DFT results

## AgTlI2 (I4/mcm), at 1 GPa
DD-r2SCANH results
theoretical band gap: 2.57 eV

## AlSiS (R-3m)
rVV10 results
remark: without LO-TO splitting
highest optical phonon frequency at Γ: 505 1/cm

## trigonal Ge3Si2C (P3m1), +0.8% biaxial strain in the (11-20) plane
DFT (LDA) results
cell volume per atom: 18.1 A^3/atom

## trigonal ordered Sn0.4375Ge0.5625 (P3m1)
DFT-HSE06 results
formation enthalpy: 0.08 eV per atom

## α-PbO2-type magnesium difluoride
PET-MAD-S 1.6+D3(BJ) (machine-learned potential) results
isotropic average of the lattice thermal conductivity tensor at 300 K: 15.81 W/(m K)
directionally averaged lattice thermal conductivity at 300 K without isotope scattering: 16.00 W/(m K)
expt.: MgF2 (P42/mnm): thermal conductivity 15 W/(m K) (293 K)

## FeSi-type manganese silicide
DFT-PBEsol results
remark: without LO-TO splitting
highest optical phonon frequency at Γ: 481 1/cm
expt.: highest zone-centre phonon 450.9 cm⁻¹ (B20 cubic, single crystal, 40 K, inelastic neutron scattering)

## rhombohedral molybdenum sesquioxide (R-3c)
vdW-DF3-opt1 results
D(E) averaged from about 0.4 eV below to about 0.4 eV above E_F: 0.176 states/eV per atom

## tetragonal SrBaCl2Br2 (P4mm)
DFT-PBEsol results
cell volume per atom: 31.9 A^3/atom

## monoclinic GaCaH5 (P21), +3% biaxial strain in the (001) plane, other dimensions held
DFT-r2SCAN results
min. optical phonon freq. at Γ (imag. as negative): 29.48 1/cm

## monoclinic indium sesquioxide (C2/m)
DD-RSH-CAM results
theoretical band gap: 3.60 eV
expt.: In2O3 (Ia-3): band gap 2.7 eV

## tetragonal Ag2Au3 (I4/mmm)
DFT-r2SCAN results
min. optical phonon freq. at Γ (imag. as negative): 44.57 1/cm

## Ag5BrI4 (I4/mmm), +2% biaxial strain in the (110) plane
optB88-vdW results
theoretical band gap: 0.58 eV